MACE-MPA-0+D3(BJ) (machine-learned potential) predicts that β-quartz silicon(IV) oxide (ε_biax = -1.5% in the (0001) plane) has an atomic volume of 13.6 Å³ per atom. In the lab, unstrained SiO2 (P6222) shows a volume of 13.23 Å³/atom (diffraction).
PBEsol predicts that palladium (Pd) has a near-Fermi-level density of states (DOS, window half-width ≈ 0.2 eV) of 2.150 states/eV per atom, a mean magnitude of the group velocity on the Fermi surface of 3.008 10⁵ m/s, a Voigt–Reuss–Hill shear modulus of 56.34 GPa, a polycrystalline Young's modulus (Hill) of 154.9 GPa, an elastic stiffness coefficient c11 of 248.4 GPa and an elastic stiffness coefficient c12 of 184.4 GPa. When it is measured, the shear modulus is 43 GPa (polycrystal, coarse-grained, fully dense), the Young's modulus is 112 GPa, the C11 is 227.1 GPa (fcc, 298 K) and the C12 is 177.1 GPa (single crystal, 293 K, ultrasonic).
PBE+U gives triclinic NiZn₂V₆O₁₈ [P1̄] an atomic volume of 11.7 Å³ per atom.
GFN1-xTB (tight binding) gives Sn3Si5 [P-43m] (+1.2% uniaxial strain along [111]) a wavenumber of the lowest-lying optical phonon at the Brillouin zone centre (negative if imaginary) of 30.87 cm-1.